According to r²SCAN, V2MgCaO7 (C2) has a formation enthalpy of -2.89 eV atom⁻¹.

At the PBEsol level, CsNpCuS3 (Cmcm) (+3% uniaxial strain along [010]) shows a cell volume per atom of 25.4 A^3/atom. Measurements on unstrained CsNpCuS3 (Cmcm) find a volume of 25.55 Å³/atom (100 K, diffraction).

According to HSE06, ScHOSe (P2_1/m) has a theoretical Eg of 2.34 eV.

According to PBEsol+DMFT, CuO2F (C222_1) (under biaxial strain of -2% in the (001) plane) has a largest long-lived d-shell local moment in the paramagnetic state of 0.108 μB, a highest instantaneous on-site magnetic moment of the d electrons of 0.919 μB and a m*/m_band of 1.462.

At the PET-OMAD-S (machine-learned potential) level, Al3Ag4 (I4mm) shows a cell volume per atom of 16.2 A^3/atom.

According to HSE06+D3, C20H14S2 (P2_1/c) (at p = 4 GPa) has a cell volume per atom of 8.4 A^3/atom. Experiment gives C20H14S2 (P21/c) at ambient pressure a volume of 10.11 Å³/atom (93 K, diffraction).

At the PET-OMAD-S (machine-learned potential) level, ZnPbMg2Se4 (Pm) shows a formation enthalpy of -0.80 eV atom⁻¹.

At the rVV10 level, face-centered cubic argon (at p = 6 GPa) shows an average electron effective mass of 0.45 mₑ. When Ar (solid, Fm-3m) at ambient pressure is measured, the electron mass is 0.45 m_e (from Wannier series of CH3I impurity, impurity exciton spectra).

According to rVV10, CrGa2S4 (P-3m1) has an electronic density of states near the Fermi level (within about 0.2 eV) of 0.572 states/eV per atom, a degree of spin polarisation around EF of 48.99 %, a stiffness matrix element C11 of 61.66 GPa, a stiffness matrix element C12 of 43.88 GPa, a stiffness matrix element C13 of 17.07 GPa and a stiffness matrix element C33 of 61.51 GPa.

According to MACE-MPA-0 (machine-learned potential), Mn3Fe2Ni2 (Imm2) has a cell volume per atom of 11.4 A^3/atom.

According to rSCAN, PtTa8 (I4/mmm) (remark: doubtful: it includes the strain energy of another functional's geometry) has a formation enthalpy of -0.21 eV atom⁻¹.

According to HSEsol, ZnNi2Ti (P4/mmm) has a stiffness matrix element C13 of 157.7 GPa, a stiffness matrix element C33 of 172.7 GPa, a stiffness matrix element C44 of 75.78 GPa, an isotropic Poisson ratio (VRH) of 0.371, a polycrystalline longitudinal sound velocity of 5.462 km s⁻¹ and a vt (polycrystal) of 2.470 km s⁻¹.